Calculated properties

formula & symmetry & system & lab value & theory & remark & result \\
\hline
Pd$_{3}$In$_{7}$ & Im$\bar{3}$m & Pd-site Ni (NiPd), 1 in 12 & - & hybrid DFT (HSE06) & - & N(E) within ~0.4 eV of E$_{F}$ 0.191 states/eV per atom \\
Hf$_{4}$NiSi & P4/mcc & neutral Hf antisite on the Ni site (HfNi), 24-atom cell, from the pure elements & - & hybrid DFT (HSE06) & doubtful: it includes the strain energy of another functional's geometry & defect formation energy 2.60 eV \\
Ag$_{5}$Cu$_{2}$ & C2/m & (100) surface, 4.7 Å film & - & hybrid DFT (HSE06) & - & WF 4.34 eV \\
ZnTe & Pmmn & (100) surface, 8.6 Å film & ZnTe (F-43m): ionisation energy = 5.79 eV & HSEsol & - & ionization potential (IP) 5.96 eV \\
NiPt & - & thin (001)-oriented layer, about 8 Å thick, with Ru for the outermost Ni & - & DFT (PBEsol) & - & avg. NN distance r$_{NN}$ 2.608 Å; vertical distance between the top and bottom atoms 5.813 Å; first-neighbor distance from a substitutional site to the film's host atoms 2.608 Å \\
ZnMoO$_{4}$ & P2/c & (110) surface, 10.8 Å film & ZnMoO4 (P2/c): optical gap = 3.17 eV (at an unstated temperature, by optical absorption, on a powder of microcrystals) & hybrid DFT (HSE06) & - & calculated band gap E$_{g}$ 3.95 eV \\
Rb3O4F & I4/mmm & (100) surface, 4.0 Å film & - & hybrid DFT (HSE06) & doubtful: it includes the strain energy of another functional's geometry & surface energy σ 0.21 J/m^2 \\
CsCNSe & Pnma & (010) surface, 15.9 Å film & - & DFT (PBEsol) & - & electron affinity (EA) 1.46 eV \\
scheelite-type ScVO$_{4}$ & - & (001) surface, 10.5 Å film & - & DFT (LDA) & - & ionization potential (IP) 8.12 eV \\
LaNi2SnP & P4/nmm & (100) surface, 10.6 Å film & - & SevenNet-0 (machine-learned potential) & - & surface energy σ 0.81 J/m^2 \\
Hf$_{5}$CN$_{4}$ & C2/m & (100) surface, 4.6 Å film & - & DFT (r2SCAN) & - & WF 4.30 eV \\
Rb$_{2}$VCl$_{4}$Br$_{2}$ & I4/mmm & (100) surface, 10.6 Å film & - & DFT (PBEsol) & - & surface energy σ 0.10 J/m^2 \\
Hf$_{2}$Ti$_{4}$In$_{3}$ & C2/m & (100) surface, 13.8 Å film & - & vdW-DF-cx & - & WF 3.42 eV \\
NiTa2O6 & P42/mnm & Mn substituting for Ta, 1 in 8 & - & DFT (PBEsol) & - & substitution energy 5.17 eV \\
Ba$_{2}$HgSbBi & Cmc2$_{1}$ & (100) surface, 7.4 Å film & - & WC & - & ionization potential (IP) 3.60 eV \\
Pd$_{3}$Se$_{2}$ & Cmcm & - & - & SOGGA & doubtful: it includes the strain energy of another functional's geometry & ΔE$_{f}$ -0.25 eV/atom \\